Computed values

With hybrid DFT (HSE06), we obtain for ordered In0.5Ga0.5N (#160) (+2% biaxial strain in the (0001) plane, other dimensions held) a calculated band-gap energy of 1.1 eV. Experiment gives In0.5Ga0.5N (alloy, wurtzite, P63mc) a band gap of 1.75 eV (film, 295 K, optical absorption).
With hybrid DFT (HSE06), we obtain for Al2InGaNSb3 (Amm2) a calculated band-gap energy of 0.6 eV.
With DD-PBE0, we obtain for ordered Zr0.5Ti0.5O2 (#5) a calculated band-gap energy of 4.5 eV. When Zr0.5Ti0.5O2 (alloy, Pbcn) is measured, the band gap is 3.65 eV (diffuse reflectance at room temperature).
Calculations on 4H-tin(IV) sulfide (#186) with HSE06+D3(BJ) yield a calculated band-gap energy of 2.2 eV. Experiment gives it a band gap of 2.22 eV (4-layer polytype, optical absorption).
With hybrid DFT (HSE06), we obtain for B19 IrW a calculated band-gap energy of 0.0 eV.
Calculations on NbCo4Al (F-43m) (-1.5% uniaxial strain along [001]) with hybrid DFT (HSE06) yield a calculated band-gap energy of 0.0 eV.
Calculations on Ga2LaSc (#123) (+0.5% uniaxial strain along [001]) with HISS yield a calculated band-gap energy of 0.0 eV.
With PBEsol+D3(BJ), we obtain for InAlSb2 (P3m1) (-1.5% biaxial strain in the (0001) plane) a calculated band-gap energy of 0.3 eV.